Simulation summary

According to rVV10, C-type Lu₂O₃ has a bulk modulus K of 152 GPa. In experiments on Lu2O3 (Ia-3), the bulk modulus is 139.74 GPa (Mn2O3 type, polycrystal, 293 K, adiabatic, 96% dense, resonance). According to HSE06+D3, alpha-P₄S₃ has a unit-cell parameter a of 10.188 Å, a cell parameter along the b axis of 9.338 Å and a c-axis lattice parameter of 13.341 Å. Experimentally, P4S3 (Pnma) has a = 10.456, b = 9.548, c = 13.625 Å (diffraction, on the paper's own axes). According to revPBE, CsSmCdSe3 (Cmcm) has a unit-cell parameter a of 4.416 Å, a cell parameter along the b axis of 16.819 Å and a c-axis lattice parameter of 11.504 Å. Measurements on CsSmCdSe3 (Cmcm) find a = 4.3, b = 15.779, c = 11.201 Å (153 K, diffraction, on the paper's own axes). According to G0W0 and the Wannier-Mott model, for the lowest exciton, which may be dark or indirect, HgSb4S8 (C2/c) (on the r2SCAN+rVV10 structure) (remark: estimated for the indirect exciton, with the direct one at 1.89 eV, and with the binding by the Wannier–Mott model) has a calculated Eg,opt of 1.73 eV. Experiment gives it a band gap of 1.6 eV (295 K, p-type).